Calculated properties

Cs2Zn(SO4)2·6H2O Tutton's salt by DFT (r2SCAN) -> average volume per atom 11.7 Å3/atom
Na2Cu2(P2O7)F2 (C2/c) by r²SCAN+U -> average volume per atom 11.6 Å3/atom [observed: volume 11.61 Å³/atom (120 K, diffraction)]
Mg4Pd2InAl (P-6m2) by DFT (r2SCAN) -> average volume per atom 18.9 Å3/atom
Sc2AsBrCl (P3m1) by r²SCAN+rVV10 -> average volume per atom 23.1 Å3/atom
NaAg3Cl4 (I-42m) by r²SCAN+rVV10 -> average volume per atom 22.4 Å3/atom
Bi3In5S12 (Ia-3d) by r²SCAN+rVV10 -> average volume per atom 24.3 Å3/atom
Pd7ZnSb2Te2 (I4/mmm) by DFT (r2SCAN) -> average volume per atom 20.0 Å3/atom
PtV3O9 (C2/c) by DFT (r2SCAN) -> average volume per atom 15.1 Å3/atom